{"formula": "Zr2InN", "sg": "P63/mmc", "xc": "DFT-r2SCAN", "resistivity at 300 K of a square wire 8 nm wide in r2SCAN, with any correction for spin-orbit coupling [μΩ cm]": 48.5, "Drude lifetime of the electrons at 300 K in r2SCAN, with any correction for spin-orbit coupling [fs]": 11.1, "phonon-limited resistivity at 77 K by Ziman's formula in r2SCAN, with any correction for spin-orbit coupling [μΩ cm]": 4.00, "plasma energy in r2SCAN, with any correction for spin-orbit coupling [eV]": 3.74, "rise of the phonon-limited resistivity with temperature at 300 K in r2SCAN, with any correction for spin-orbit coupling [% per K]": 0.395, "ratio of the highest to the lowest resistivity by direction": 1.10}
{"formula": "CoInF6", "sg": "R-3, rhombohedral", "xc": "DFT-r2SCAN", "net magnetic moment [μB/atom]": 0.00}
{"formula": "ZnAlAsSe", "sg": "Pmn2_1, orthorhombic", "case": "temperature: 900, bands: hse06, carriers: holes, doping: 19", "xc": "AMSET without the carriers' screening of phonons (r2SCAN's bands fitted to HSE06's, with spin-orbit coupling)", "Seebeck coefficient with 10¹⁹ holes per cm³ at 900 K by AMSET [μV/K]": 454, "peak power factor with holes at 900 K by AMSET [μW/(cm K²)]": 13.7, "peak power factor with holes at 900 K by AMSET along the best axis [μW/(cm K²)]": 16.7, "ratio of the best axis's peak power factor with holes at 900 K by AMSET to the worst axis's at that doping": 1.3, "peak figure of merit with holes at 900 K for an assumed lattice": 0.74}
{"formula": "LaCCl", "sg": "C2/m, monoclinic", "xc": "DFT-r2SCAN", "calculated band gap [eV]": 0.00}
{"formula": "VPt8", "sg": "I4/mmm, tetragonal", "case": "(110) facet", "xc": "DFT-r2SCAN", "work function [eV]": 5.44}
{"formula": "La2W2O9", "sg": "P2_1/c, monoclinic", "xc": "r2SCAN, of the electrons alone, at long wavelengths", "refractive index": 2.168, "birefringence": 0.122}
{"formula": "Y4SiTe3", "sg": "Cmmm, orthorhombic", "xc": "r2SCAN, for the best-conducting or the mean polarisation", "remark": "above a zero of ε1 at 1.30 eV that is too damped to count", "energy of the lowest plasmon for the best-conducting or the mean polarisation [eV]": 15.83}
{"formula": "K2SnAs2S6", "sg": "P-3, trigonal", "xc": "DFT-HSE06", "complexity factor of the holes in HSE06": 5.3, "hole mass in HSE06, in the lightest direction [mₑ]": 1.67, "hole mass in HSE06, in the heaviest direction [mₑ]": 6.87, "least vertical distance from the holes' band to the next, near its edge, in HSE06 [eV]": 0.13, "assured complexity factor of the holes in HSE06": 5.3, "assured density-of-states mass of the holes in HSE06 [mₑ]": 6.76}
{"formula": "La4Zn2O", "sg": "I4/mmm", "xc": "isotropic Eliashberg theory in r2SCAN", "superconducting temperature by isotropic Eliashberg theory in r2SCAN, with any correction for spin-orbit coupling [K]": 0.0}
{"formula": "CaMgZnAs2", "sg": "P3m1, trigonal", "xc": "DFT-r2SCAN", "calculated least direct gap [eV]": 1.23}
{"formula": "Tl2Cd5Se8", "sg": "I-4m2, tetragonal", "xc": "r2SCAN+rVV10", "net magnetic moment [μB/atom]": 0.00}
{"formula": "Zn2Sn2Sb3As", "sg": "C2, monoclinic", "xc": "DFT-r2SCAN", "net magnetic moment [μB/atom]": 0.00}
{"formula": "Mg2Pd3Au", "sg": "Cmmm, orthorhombic", "xc": "DFT-r2SCAN", "formation energy [eV/atom]": -0.61}
{"formula": "MgZn2S3", "sg": "Cmc2_1, orthorhombic", "case": "(010) facet", "xc": "DFT-r2SCAN", "surface energy [J/m2]": 0.54}
{"formula": "La6N5", "sg": "C2/m, monoclinic", "xc": "r2SCAN+rVV10", "volume [Å³/atom]": 20.1}
{"formula": "orthorhombic perovskite calcium hafnium sulfide", "xc": "DFT-r2SCAN", "density-of-states mass of the electrons [mₑ]": 0.67, "density-of-states mass of the holes [mₑ]": 0.58, "electrons' least distance to the next band, among the states near their edge [eV]": 0.00, "electron mass in the lightest direction [mₑ]": 0.46, "electron mass in the heaviest direction [mₑ]": 0.66, "distance from the electrons' edge to the other spin's [eV]": 0.00}
{"formula": "Ca2Au6Si3", "sg": "R-3c, rhombohedral", "case": "(01-12) facet", "xc": "DFT-r2SCAN", "surface energy [J/m2]": 0.73}
{"formula": "monoclinic indium orthovanadate", "sg": "C2/m, monoclinic", "measured": "InVO4 (Cmcm): volume 13.53 Å³/atom (diffraction)", "xc": "DFT-r2SCAN", "volume [Å³/atom]": 13.8}
{"formula": "ZnIn2SnO6", "sg": "R3, rhombohedral", "case": "(01-12) facet", "xc": "r2SCAN+rVV10", "surface energy [J/m2]": 1.58}
{"formula": "Ca3Pt4Zn7", "sg": "C2/m, monoclinic", "xc": "DFT-r2SCAN", "lowest plasma frequency of any direction [eV]": 3.15, "highest plasma frequency of any direction [eV]": 4.97, "plasma frequency along a [eV]": 3.45, "plasma frequency along b [eV]": 4.97, "plasma frequency along c [eV]": 3.17, "root-mean-square Fermi velocity [10⁵ m/s]": 5.30}
{"formula": "Ta3O6N", "sg": "Cm, monoclinic", "xc": "DFT-HSE06", "calculated least direct gap [eV]": 3.75}
{"formula": "Ca3VO6", "sg": "Cmc2_1, orthorhombic", "xc": "DFT-HSE06", "calculated band gap [eV]": 2.47}
{"formula": "Li3ScBi2", "sg": "P-3m1, trigonal", "case": "(01-13) facet", "xc": "DFT-r2SCAN", "surface energy [J/m2]": 0.52}
{"formula": "Rh2ZrSi", "sg": "Pnma, orthorhombic", "xc": "DFT-r2SCAN", "formation energy [eV/atom]": -1.04}